cesium strontium hydride (CsSrH$_3$) (space group Pm$\bar{3}$m, no. 221), under uniaxial strain of +1% in the [001] direction
functional: r2SCAN
calculated minimum vertical band gap: 3.267 eV

C$_5$BCl$_2$MnO$_5$ (space group Fdd2, no. 43)
functional: r2SCAN+D3(BJ)
average electron effective mass: 2.38 m0

ScPS$_4$ (space group P$\bar{1}$, no. 2), -2.25% equibiaxial strain in (001)
functional: GLLB-SC
remark: doubtful
orientationally averaged effective hole mass (harmonic average): 1.232 m0

strontium tin oxide (SrSnO$_3$) (space group Imma, no. 74)
functional: HSE06
remark: doubtful
orientationally averaged effective hole mass (harmonic average): 1.591 m0

strontium aluminum oxide (SrAl$_2$O$_4$) (space group P2$_1$, no. 4)
functional: TM
strong optical absorption onset E$_{onset}$ at 10 μm⁻¹: 5.613 eV
reflectance at 589 nm: 7.388 %
refractive index n (λ = 589 nm): 1.747
optical extinction coefficient at a wavelength of 589 nm: 0.000
refractive index n (λ = 193 nm): 2.155
optical extinction coefficient at a wavelength of 193 nm: 0.286
measured: refractive index = 1.663 (at 589 nm, greatest principal value)

C4H10N4O2 (space group P-1), at 4 GPa
functional: HSE06+D3
calculated minimum vertical band gap: 6.469 eV

lead cadmium selenide (PbCd$_4$Se$_5$) (space group Imm2, no. 44), under uniaxial strain of -4.5% in the [001] direction
functional: PET-MAD-S 1.6+D3(BJ) (machine-learned potential)
elastic strain energy: 1.839 meV/atom
σ (uniaxial, tension positive): -0.357 GPa

Hf-Sc-Zn compound HfScZn$_4$ (space group P6$_3$mc, no. 186)
functional: r2SCAN
D(E) averaged from about 0.4 eV below to about 0.4 eV above E$_F$: 0.806 states/eV per atom
Hill shear modulus: 67.22 GPa
Young's modulus E in the Hill approximation: 166.6 GPa
elastic tensor component C$_{11}$: 195.7 GPa
elastic tensor component C$_{12}$: 68.68 GPa
elastic tensor component C$_{13}$: 56.63 GPa

cesium barium iridium oxide (Cs$_2$BaIrO$_4$) (space group I$\bar{4}$m2, no. 119)
functional: HSE06
remark: not the ground state
maximum local spin moment: 1.740 μ_B

Er2NO (space group R-3m)
functional: r2SCAN
remark: not the ground state
net magnetization: 1.40 μB per atom

lanthanum iridium palladium antimonide (LaIrPdSb$_2$) (space group P4/nmm, no. 129), under uniaxial strain of -1.5% in the [001] direction
functional: r2SCAN
average Poisson strain: 0.625 %

silver titanium chloride (Ag$_2$TiCl$_6$) (space group R$\bar{3}$, no. 148)
functional: r2SCAN+D3(BJ)
bulk modulus K: 27 GPa

Ba2CdSeO6 (space group Fm-3m)
functional: HSEsol
calculated minimum vertical band gap: 1.872 eV

MgLu2B6 (space group P6/mmm), P6/mmm order with 67% unlike pairs
functional: PBEsol
atomic volume: 10.5 Å3/atom

Sn$_7$S$_6$Se (space group R$\bar{3}$, no. 148)
functional: PET-MAD-S 1.6 (machine-learned potential)
remark: without LO-TO splitting
ω$_{max}$(Γ): 193 cm⁻¹

Rh (space group R$\bar{3}$m, no. 166), 4.5 GPa
functional: GFN1-xTB (tight binding)
atomic volume: 14.0 Å3/atom
measured: Rh (Fm-3m) at ambient pressure: volume = 13.75 Å³/atom (diffraction)

cadmium zinc oxide (CdZn$_2$O$_3$) (space group I$\bar{4}$m2, no. 119), same cell size and shape as MgZn$_2$O$_3$
functional: GW (G₀W₀@PBE)
calculated minimum vertical band gap: 1.025 eV

PdSe$_6$Br$_2$ (space group P$\bar{1}$, no. 2)
functional: vdW-DF2
atomic volume: 30.7 Å3/atom

Pd5Ag2Te (space group I4mm)
functional: r2SCAN
atomic volume: 16.6 Å3/atom

HfO2 (space group P42/nmc), +3% shear strain between [001] and [110]
functional: r2SCAN0
calculated minimum vertical band gap: 7.598 eV
measured: unstrained HfO2 (phase not stated): smallest direct gap = 5.9 eV

niobium ruthenium silicide (NbRuSi) (space group P$\bar{6}$2m, no. 189)
functional: r2SCAN
D(E) averaged from about 0.2 eV below to about 0.2 eV above E$_F$: 0.699 states/eV per atom

LaCo (space group P63/mmc), +0.5% biaxial strain in the (0001) plane
functional: LDA
E$_{MAE}$ (easy axis > 0): -0.300 meV/atom
MCA energy density (+ easy axis, − easy plane): -2.224 MJ/m³
μ$_{orb}$ of the most magnetic element: 0.027 μ_B

PbSi$_7$C$_3$Ge$_5$ (space group R3m, no. 160), 4 GPa
functional: PBEsol
D(E) averaged from about 0.4 eV below to about 0.4 eV above E$_F$: 0.143 states/eV per atom

Ca-Tl-Bi compound CaTl$_2$Bi$_2$ (space group P6$_3$/mmc, no. 194)
functional: MACE-MPA-0 (machine-learned potential)
remark: without LO-TO splitting
ω$_{max}$(Γ): 132 cm⁻¹

Co-Cu-Al compound CoCuAl$_2$ (space group I4/mmm, no. 139), under uniaxial strain of +2% in the [110] direction
functional: LAK
calculated VBM–CBM gap: 0.00 eV

Pd5NiGe4 (space group Pm), +1.5% uniaxial strain along [100], other dimensions held
functional: HSE06
D(E) averaged from about 0.2 eV below to about 0.2 eV above E$_F$: 0.152 states/eV per atom
elastic strain energy: 2.095 meV/atom
σ (uniaxial, tension positive): 2.858 GPa

HfZrPt2AlBi (space group I-4), +2% uniaxial strain along [001]
functional: r2SCAN
atomic volume: 21.4 Å3/atom

C$_{16}$H$_4$Cl$_4$N$_4$ (space group P$\bar{1}$, no. 2), 1.5 GPa
functional: rVV10
average electron effective mass: 1.84 m0

alpha-BaCu$_2$Se$_2$, -1.2% equibiaxial strain in (001)
functional: r2SCAN
atomic volume: 21.4 Å3/atom
measured: unstrained BaCu2Se2 (Pnma): volume = 21.75 Å³/atom (diffraction)

Pt-Au compound Pt$_2$Au$_3$ (space group I4/mmm, no. 139)
functional: r2SCAN
atomic volume: 16.6 Å3/atom

CaReF6 (space group R-3)
functional: B1WC
calculated VBM–CBM gap: 3.54 eV

cadmium zinc mercury selenide (CdZn$_2$HgSe$_4$) (space group I$\bar{4}$, no. 82)
functional: HSE06
a: 5.945 angstrom
unit cell dimension c: 11.76 angstrom
density: 6.069 g/cm³
mean nearest-neighbor separation: 2.521 angstrom